Simulation summary

TiGeO4 (No. 31)
functional: hybrid DFT (HSE06)
calculated least direct gap: 3.31 eV

Zn2I3Cl (No. 17)
functional: r2SCAN+rVV10
calculated least direct gap: 3.46 eV

RbWB3O8 (No. 1)
functional: hybrid DFT (HSE06)
calculated least direct gap: 4.38 eV

Cs2BrClF2 (Cmcm)
functional: hybrid DFT (HSE06)
calculated least direct gap: 4.37 eV

AgCuI2 (Pccm)
functional: hybrid DFT (HSE06)
calculated least direct gap: 2.51 eV

Li2InGaO4 (Pc)
functional: hybrid DFT (HSE06)
calculated least direct gap: 3.97 eV

ZrSn2S6 (No. 12)
functional: DFT (r2SCAN)
calculated least direct gap: 1.55 eV

ZnGaSbTe (No. 160)
functional: hybrid DFT (HSE06)
calculated least direct gap: 1.31 eV

K3NaF4 (Pm-3m)
functional: hybrid DFT (HSE06)
calculated least direct gap: 7.86 eV

Ge23Si4 (No. 227)
functional: hybrid DFT (HSE06)
calculated least direct gap: 1.07 eV

TiO(SO4) (No. 62)
functional: hybrid DFT (HSE06)
calculated least direct gap: 4.96 eV

LiZnSiPN4 (No. 82)
functional: hybrid DFT (HSE06)
calculated least direct gap: 5.37 eV

YbMg2Sb2 (No. 164)
functional: hybrid DFT (HSE06)
calculated least direct gap: 1.78 eV

CuI (P4/nmm)
functional: hybrid DFT (HSE06)
calculated least direct gap: 2.92 eV
experiment: CuI (sphalerite, F-43m): band gap 3.06 eV (298 K)

wurtzite GaP (P63mc)
functional: hybrid DFT (HSE06)
calculated least direct gap: 2.13 eV
density: 4.09 g/cm³
energy above competing phases: 10 meV/atom
experiment: GaP (F-43m): density 4.1297 g/cm³ (single crystal, 300 K); GaP (P63mc): band gap 2.19 eV (nanostructure, film, 10 K, photoluminescence excitation)

KAuBr3 (No. 12)
functional: hybrid DFT (HSE06)
calculated least direct gap: 1.05 eV

ZnAsSe3 (R-3)
functional: hybrid DFT (HSE06)
calculated least direct gap: 1.82 eV

LiSiON (Pca21)
functional: DFT (r2SCAN)
calculated least direct gap: 6.28 eV

ZrSe2S (No. 11)
functional: hybrid DFT (HSE06)
calculated least direct gap: 1.39 eV

NaAlO2 (No. 61)
functional: hybrid DFT (HSE06)
calculated least direct gap: 5.76 eV

La2ZnO4 (No. 139)
functional: hybrid DFT (HSE06)
calculated least direct gap: 2.99 eV

SrB4O7 (Pmn21)
functional: hybrid DFT (HSE06)
calculated least direct gap: 9.66 eV

BaSn(PO4)2 (No. 12)
functional: hybrid DFT (HSE06)
calculated least direct gap: 6.16 eV
experiment: optical gap 3.65 eV (UV absorption edge, UV-Vis absorption)

PtSe2 (No. 227)
functional: hybrid DFT (HSE06)
calculated least direct gap: 1.59 eV